DFT results

Calculations on CsBrF6 [R-3m] with r2SCAN yield a mean atomic volume of 18.4 Å^3/atom. Experimentally, CsBrF6 (R-3) has a volume of 17.48 Å³/atom (diffraction).

With MACE-MPA-0 (machine-learned potential), we obtain for Ru$_{3}$Pd$_{5}$Cr [Imm2, No. 44] a mean atomic volume of 14.5 Å^3/atom.

Calculations on Ga$_{4}$BP$_{4}$Sb [R3m, No. 160] with PBEsol yield a mean atomic volume of 19.8 Å^3/atom.

Calculations on Al$_{4}$CdAs$_{4}$S [Cm, No. 8] with PET-OMAD-S (machine-learned potential) yield a mean atomic volume of 23.2 Å^3/atom.

Calculations on ordered MoReS$_{2.5}$Te$_{0.5}$Se [Pm, No. 6] with rVV10 yield a mean atomic volume of 20.1 Å^3/atom.

Calculations on Al$_{3}$Hf$_{2}$Sc [Imma, No. 74] with r2SCAN yield a mean atomic volume of 18.8 Å^3/atom.

With HSE06, we obtain for TaKO$_{3}$ [Amm2, No. 38] a mean atomic volume of 12.7 Å^3/atom. Experiment gives TaKO3 (Pm-3m) a volume of 12.69 Å³/atom (298 K, diffraction).

With r2SCAN, we obtain for Ni$_{6}$Fe$_{6}$Co$_{3}$Mn [I4mm, No. 107] a mean atomic volume of 11.3 Å^3/atom.

Calculations on L10 NiFe [P4/mmm] with MEAM (force field) yield a mean atomic volume of 11.5 Å^3/atom. Measurements on NiFe (P4/mmm) find a volume of 11.49 Å³/atom (diffraction).

With PBEsol, we obtain for InRu$_{3}$Sc$_{2}$ [Cmmm, No. 65] a mean atomic volume of 16.0 Å^3/atom.

With MACE-MPA-0 (machine-learned potential), we obtain for Al$_{3}$CuIr$_{3}$ [Cm, No. 8] a mean atomic volume of 14.2 Å^3/atom.

Calculations on ordered Pd$_{3}$Te$_{0.5}$S$_{0.5}$ [Amm2, No. 38] with HSE06 (remark: doubtful: it relaxed to a cell whose proportions differ from the given one's by over 8%) yield a mean atomic volume of 16.9 Å^3/atom.